First-principles data

LaAgW2O8 (silver lanthanum tungstate) (I-4) was studied in DFT (PBEsol), where its theoretical minimum direct energy gap equals 2.782 eV.
Within MGGAC, La3LuMg2O8 (Amm2) is found to have a theoretical minimum direct energy gap of 3.340 eV.
Within DFT (PBEsol), GeHfMg2O6 (R3) is found to have a theoretical minimum direct energy gap of 4.056 eV.
HfPt2Se4Te2 (Cm) (+1% (001) biaxial strain) was studied in HSE06+D3(BJ), where its theoretical minimum direct energy gap equals 0.879 eV.
Within BLYP, CsNaO4Os (I-4) is found to have a theoretical minimum direct energy gap of 1.093 eV.
Br4CuGa (I-4) was studied in HSE06 hybrid DFT, where its theoretical minimum direct energy gap equals 3.504 eV, its Voigt–Reuss–Hill shear modulus equals 4.97 GPa, its E_Hill equals 11.20 GPa, its elastic stiffness constant C11 equals 10.90 GPa, its elastic stiffness constant C12 equals 0.65 GPa and its elastic stiffness constant C13 equals 3.30 GPa.
When unstrained AgGaSe2 (I-42d) is measured, the band gap is 1.83 eV. Within HSE06 hybrid DFT, AgGaSe2 (AGSe) (P42/m) (lattice parameters set to AgAlSe2 values) is found to have a theoretical minimum direct energy gap of 3.542 eV, a Voigt–Reuss–Hill shear modulus of 3.82 GPa, an E_Hill of 9.72 GPa, an elastic stiffness constant C11 of 14.04 GPa, an elastic stiffness constant C12 of -2.28 GPa and an elastic stiffness constant C13 of 3.32 GPa.
Cs2BaPb2Te4 (C2/m) (+3.6% shear strain between [001] and [010]) was studied in HSE06 hybrid DFT, where its theoretical minimum direct energy gap equals 1.424 eV, its orientationally averaged effective hole mass (harmonic average) equals 0.933 mₑ, its strain energy per atom equals 0.995 meV/atom and its shearing stress equals 0.193 GPa.
Within DFT (PBEsol), Ag2HfS2Se (C2/m) is found to have a theoretical minimum direct energy gap of 1.011 eV.
Within mTASK, CsS2Sc (P63/mmc) is found to have a theoretical minimum direct energy gap of 3.830 eV.
Mg3Be2Se2Te3 (Imm2) was studied in DD-r²SCANH, where its theoretical minimum direct energy gap equals 3.427 eV.
Within SCAN, Ge3O8Pb (C2/m) (uniaxial strain ε = -0.8% along [010]) is found to have a theoretical minimum direct energy gap of 0.911 eV.
Within r²SCAN+D4, C2Cl4N3P (Cmcm) is found to have a theoretical minimum direct energy gap of 3.996 eV.
AlGaS2Te (Pmm2) was studied in DFT (PBEsol), where its theoretical minimum direct energy gap equals 2.271 eV.
Within rVV10, C10H14MgN4O8 (P-1) is found to have a theoretical minimum direct energy gap of 3.127 eV.
AlAsInP (P3m1) (uniaxial strain ε = +1.5% along [1-100]) was studied in HSE06 hybrid DFT, where its theoretical minimum direct energy gap equals 1.540 eV, its orientationally averaged effective hole mass (harmonic average) equals 0.242 mₑ, its strain energy per atom equals 1.688 meV/atom and its σ (uniaxial, tension positive) equals 1.529 GPa.